{"compound": "GeBi2Sb2Se7", "space_group": "P3m1", "system": "+3% shear strain between [1-100] and [0001]", "method": "PBE0@PBE", "remark": "doubtful: the step to a band edge, which was taken from another method's bands, may not hold here", "calculated Eg (direct) [eV]": 0.725}
{"compound": "rock-salt PbSe", "system": "-0.8% (001) biaxial strain", "method": "PET-OMat-S (machine-learned potential)", "energy difference ΔE with respect to the unstrained lattice [meV/atom]": 1.408, "mean in-plane stress σ∥ (positive = tensile) [GPa]": -0.960}
{"compound": "inverse spinel Co2TiO4", "space_group": "Imma, No. 74", "method": "DFT (r2SCAN)", "largest local spin magnetic moment μ_spin [Bohr magnetons]": 2.620, "lab value": "Co2TiO4 (alloy, Fd-3m): ordered moment = 2.11 μB (for Co, 1.6 K, neutron powder diffraction)"}
{"compound": "cubic CaZrO3", "space_group": "Pm-3m", "method": "hybrid DFT (HSE06)", "calculated Eg [eV]": 4.9}